First-principles data

Compound & Space group & Case & Functional & Remark & Result & lab value \\
\hline
AuCr$_{4}$GeC$_{2}$ & P$\bar{6}$m2, no. 187 & - & rMS-RPBEl & - & volume 11.3 Å³/atom & - \\
orthorhombic Re$_{2}$U & - & biaxial ε$_{∥}$ = +2%, (001) plane & r²SCAN & - & volume 18.2 Å³/atom & unstrained Re2U (Cmcm): volume 18.12 Å³/atom (diffraction) \\
sillimanite (Al$_{2}$SiO$_{5}$) & - & - & r²SCAN & - & onset of strong absorption (10 per μm) 7.579 eV; reflectance at 589 nm 5.934 %; refractive index at 589 nm 1.644; extinction coefficient at 589 nm 0.000; refractive index at 193 nm 1.850; extinction coefficient at 193 nm 0.034 & refractive index 1.66 (sillimanite, at 589 nm) \\
Ru$_{3}$Ti$_{5}$ & Im$\bar{3}$m, no. 229 & - & PET-OMat-S (machine-learned potential) & - & formation energy -0.54 eV/atom & - \\
TaInAgLiTe$_{4}$ & P222, no. 16 & - & r²SCAN & - & formation energy -0.29 eV/atom & - \\
Ga$_{2}$Co & P4/mmm, no. 123 & - & r²SCAN & - & formation energy -0.23 eV/atom & - \\
Sn$_{2}$CdTe$_{3}$ & I4/mmm, no. 139 & - & r²SCAN & - & volume 30.8 Å³/atom & - \\
Rb2PdH6 & Fm-3m & - & SOGGA & - & theoretical band gap 3.41 eV & - \\
Mg2C3 & Pnnm & at 12 GPa & AM05 & - & mean electron effective mass 0.44 m_e & - \\
SnAu$_{2}$MgS$_{4}$ & P$\bar{4}$2m, no. 111 & - & r2SCAN0 & - & theoretical smallest direct gap 1.467 eV & - \\
Y$_{4}$SiGeSe$_{2}$ & Cmmm, no. 65 & - & PET-OMat-S (machine-learned potential) & - & volume 24.6 Å³/atom & - \\
MoCsBr6 & R-3m & - & r²SCAN & - & density 4.209 g/cm³; mean distance to the nearest neighbour 2.664 Å; lattice constant a 10.21 Å; lattice constant c 9.279 Å; mean distance from the Cs site to its 12 nearest neighbours 3.824 Å & - \\
AlIn$_{2}$MgCa & I$\bar{4}$m2, no. 119 & - & HSE06 & - & theoretical band gap 0.00 eV & - \\
C$_{6}$H$_{9}$N$_{3}$S$_{2}$ & P2$_{1}$, no. 4 & - & OFR2 & - & mean electron effective mass 1.91 m_e & - \\
AgPd$_{7}$ & Fm$\bar{3}$m, no. 225 & - & LDA+SOC & - & volume 14.4 Å³/atom & - \\
W$_{2}$TiS$_{8}$ & P$\bar{3}$m1, no. 164 & - & r2SCAN+D3(BJ) & - & volume 24.0 Å³/atom & - \\
VCuRb$_{2}$Cl$_{6}$ & P$\bar{3}$m1, no. 164 & - & r²SCAN & - & density 3.292 g/cm³; mean distance to the nearest neighbour 2.640 Å; lattice constant a 7.046 Å; lattice constant c 5.843 Å; mean distance from the V site to its 6 nearest neighbours 2.407 Å & - \\
CdSrRb$_{2}$Sb$_{2}$ & P$\bar{4}$m2, no. 115 & - & r²SCAN & - & mean electron effective mass 0.13 m_e & - \\
Ru$_{2}$BC$_{3}$ & Fmm2, no. 42 & - & PBEsol & - & lattice constant a 5.253 Å; lattice constant b 9.300 Å; lattice constant c 8.528 Å; density 7.938 g/cm³; mean distance to the nearest neighbour 1.727 Å & - \\
TaAl$_{4}$C$_{5}$ & I4/m, no. 87 & - & MS0 & doubtful: it includes the strain energy of another functional's geometry & formation energy 0.29 eV/atom & - \\
POI$_{3}$ & Pmn2$_{1}$, no. 31 & - & HSE06+D3 & - & theoretical band gap 3.19 eV & - \\
Cu$_{3}$BaO$_{4}$ & Cmmm, no. 65 & - & HSE06 & doubtful & largest spin moment on one atom 0.646 μB & - \\
Rh$_{5}$Co$_{3}$ & P4/mmm, no. 123 & - & r²SCAN & - & net magnetic moment 1.35 μB/atom & - \\
CoTi$_{5}$ & Cmmm, no. 65 & - & r²SCAN & - & lowest optical phonon at the zone centre (negative if imaginary) 69.26 cm⁻¹ & - \\